{"compound": "L12 TiCo3", "space_group": "Pm-3m", "system": "-1.5% (001) biaxial strain", "method": "MEAM (force field)", "strain energy per atom [meV atom⁻¹]": 4.831, "half-trace of the in-plane stress tensor (compression negative) [GPa]": -4.445}
{"compound": "CaMgAl2", "space_group": "Fm-3m", "system": "lattice parameters set to CaMgIn2 values", "method": "r2SCAN", "nearest-neighbor distance averaged over all atoms [Å]": 3.201, "mean distance d_avg of the 8 nearest atoms from the Al site [Å]": 3.201}
{"compound": "MoW3C4", "space_group": "Cm", "method": "PBEsol", "volume [Å³/atom]": 10.9}
{"compound": "A15 vanadium-gallium", "method": "HSE12s", "lowest ω_opt(Γ) (< 0 if imaginary) [cm-1]": -161.9}
{"compound": "K2AlH5", "space_group": "P4/mmm", "method": "HSE06", "lattice parameter along the a axis [Å]": 5.854, "length of lattice vector c [Å]": 3.629, "mass density [g/cm3]": 1.472, "nearest-neighbor distance averaged over all atoms [Å]": 2.004}
{"compound": "Ga5AlN6", "space_group": "Cmmm", "system": "+1% (001) biaxial strain", "method": "GFN1-xTB (tight binding)", "volume [Å³/atom]": 11.0}
{"compound": "lithium hydride (LiH)", "space_group": "R3m", "observed": "LiH (Fm-3m): volume 8.16 Å³/atom (diffraction)", "method": "TPSS", "volume [Å³/atom]": 8.0}
{"compound": "V10InGa", "space_group": "C2/m", "method": "r2SCAN", "lattice parameter along the a axis [Å]": 8.743, "lattice constant b [Å]": 6.195, "length of lattice vector c [Å]": 6.558, "mass density [g/cm3]": 6.882, "nearest-neighbor distance averaged over all atoms [Å]": 2.504, "β angle of the conventional unit cell [degrees]": 109.5}
{"compound": "NiHfN2", "space_group": "I41/amd", "method": "r2SCAN+rVV10", "remark": "not the ground state; doubtful", "volume [Å³/atom]": 10.2}
{"compound": "InGaN2", "space_group": "I-42d", "system": "-1% (001) biaxial strain", "method": "r2SCAN", "lattice parameter along the a axis [Å]": 4.729, "length of lattice vector c [Å]": 9.499, "mass density [g/cm3]": 6.645, "nearest-neighbor distance averaged over all atoms [Å]": 2.006, "smallest first-neighbour distance of gallium [Å]": 1.957, "longest Ga–X distance (X = first-shell neighbor) [Å]": 1.957}
{"compound": "Sb2TlO4F", "space_group": "C2/m", "method": "SevenNet-0 (machine-learned potential)", "B0 [GPa]": 52}
{"compound": "PdSe2", "space_group": "P21/c", "system": "at 1 GPa", "method": "PBEsol", "remark": "doubtful: the cell's symmetry or starting geometry may have kept it from a lower structure", "lowest ω_opt(Γ) (< 0 if imaginary) [cm-1]": 50.19}
{"compound": "Zr3S3Se2Te", "space_group": "P3m1", "system": "-2.4% (0001) biaxial strain", "method": "r2SCAN+D3(BJ)+SOC", "average DOS within approximately ±0.2 eV of the Fermi level [states/eV per atom]": 0.184, "strain energy per atom [meV atom⁻¹]": 11.60, "half-trace of the in-plane stress tensor (compression negative) [GPa]": -3.368}
{"compound": "FeBi2", "space_group": "Pnnm", "method": "BEEF-vdW", "formation enthalpy [eV atom⁻¹]": 0.30}
{"compound": "LaGdGa2Al6", "space_group": "Amm2", "method": "PET-OMat-S (machine-learned potential)", "volume [Å³/atom]": 20.4}
{"compound": "La3Tl2Al", "space_group": "C2/m", "method": "HSE06", "volume [Å³/atom]": 30.2}
{"compound": "Zr2Pd4HgAu", "space_group": "Cmmm", "method": "HSE06", "B0 [GPa]": 167}
{"compound": "Sc3Pd2Al3Si", "space_group": "P-62m", "method": "PBEsol", "C33 [GPa]": 146.6, "C44 [GPa]": 68.65, "Poisson's ratio from the Hill-averaged bulk and shear moduli": 0.273, "polycrystalline longitudinal elastic wave velocity vl [km s⁻¹]": 6.220, "shear sound speed (polycrystalline) [km s⁻¹]": 3.478, "elastic Debye temperature θD [K]": 446.4}
{"compound": "Zn3Al2Te6", "space_group": "R3", "method": "PBEsol", "formation enthalpy [eV atom⁻¹]": -0.39}
{"compound": "antimonselite (antimony(III) selenide)", "system": "-3% biaxial (010) strain at constant perpendicular cell length", "observed": "unstrained Sb2Se3 (orthorhombic Pbnm, Pnma): highest zone-centre phonon 213.3 cm⁻¹ (single crystal, Raman spectroscopy)", "method": "HSE06+D3", "remark": "without LO-TO splitting", "highest optical phonon frequency at Γ [cm-1]": 238}
{"compound": "In2Ga2AsSbP2", "space_group": "Pm", "system": "1 GPa", "method": "HISS", "calculated Eg [eV]": 1.11}
{"compound": "SrHfPtAs2", "space_group": "I-4m2", "method": "HSE06", "remark": "without LO-TO splitting", "highest optical phonon frequency at Γ [cm-1]": 216}
{"compound": "In4N2AsSb", "space_group": "Pmm2", "method": "PET-OMAD-S (machine-learned potential)", "remark": "without LO-TO splitting", "highest optical phonon frequency at Γ [cm-1]": 422}
{"compound": "BaAu2SnSe4", "space_group": "I222", "method": "r2SCAN", "formation enthalpy [eV atom⁻¹]": -0.83}